Crystal  Symmetry  Method  Result  experiment
α-AlC2Ti3  -  HSE06+D3  lattice constant a 3.016 Å; lattice constant c 18.243 Å  a = 3.07, c = 18.58 Å (polycrystal)
CsGdCdSe3  Cmcm  DFT (r2SCAN)  volume 33 Å³ per atom  volume = 31.48 Å³/atom (153 K, diffraction)